Calculated properties

1. C15 V2Ta: r²SCAN volume 15 Å³ per atom [measured: volume = 15.29 Å³/atom (diffraction)]
2. rhombohedral ordered In0.5Ga0.5O (space group #166): r²SCAN volume 13 Å³ per atom
3. Au7P10I (space group P-31m): r²SCAN volume 21 Å³ per atom [measured: volume = 20.44 Å³/atom (diffraction)]
4. triclinic AgSO4·H2O (space group #2): r²SCAN volume 11 Å³ per atom
5. monoclinic ScCuSe2 (space group #12): r²SCAN volume 21 Å³ per atom
6. monoclinic Ca4DyO10B3 (space group #8): r²SCAN volume 12 Å³ per atom
7. alpha-sodium molybdate: r²SCAN volume 13 Å³ per atom [measured: volume = 13.50 Å³/atom (298 K, diffraction)]